cubic Cu₂ZnGe (space group #225)
functional: r²SCAN
D_calc: 8.226 g/cm^3
mean nearest-neighbour distance: 2.590 Å
unit-cell parameter a: 5.982 Å
⟨dNN⟩ (Zn site, 8-fold coordination): 2.590 Å

tetragonal GaBAs₂ (space group #115), (001)-plane biaxial strain: +1%
functional: PET-MAD-S 1.6 (machine-learned potential)
total energy per atom referenced to zero strain: 2.054 meV per atom
average in-plane normal stress (+ tensile, − compressive): 1.806 GPa

Tl2Bi2Te3Se (space group Cm)
functional: PET-OMAD-S (machine-learned potential)
volume per atom: 32 Å3/atom

trigonal Mg₂SrN₂ (space group #164)
functional: PBE+D3
volume per atom: 15 Å3/atom

zeta′-SnAu₅
functional: GGA-PBEsol
unit-cell parameter a: 5.067 Å
c: 14.47 Å
D_calc: 17.08 g/cm^3
mean nearest-neighbour distance: 2.894 Å
shortest Sn–X distance (X in the first shell): 2.926 Å
maximum distance from Sn to its first-shell neighbors: 2.953 Å
experiment: a = 5.092, c = 14.333 Å (diffraction), density = 17.08 g/cm³ (ζ', hcp)

trigonal TiSi₂C₃ (space group #156), (0001)-plane biaxial strain: +1.5%
functional: HSE
calculated lowest direct bandgap: 2.197 eV

cubic CaF₂ (space group #225), under biaxial strain of -3% in the (001) plane, other dimensions fixed
functional: GGA-PBE
electron effective mass m*: 0.55 mₑ

AlB2-type YB2 (space group P6/mmm)
functional: GGA-PBEsol
ρλ perpendicular to the c-axis: 10.12 10⁻¹⁶ Ω m²
ρλ along the c-axis: 14.04 10⁻¹⁶ Ω m²

hexagonal MoTiN₂ (space group #187)
functional: PET-OMAD-S (machine-learned potential)
volume per atom: 10 Å3/atom

SiC (space group Imm2)
functional: GGA-PBEsol
Debye temperature ΘD from the average sound velocity: 977.2 K
experiment: SiC (3C, F-43m): Debye temperature = 1200 K

2H-AlAgO₂
functional: PET-OMAD-S (machine-learned potential)
second-order elastic constant C44: 20.00 GPa
νH: 0.331

shandite-type Sn₂Ni₃S₂
functional: GGA-PBE
electronic density of states near the Fermi level (within about 0.2 eV): 0.519 states/eV per atom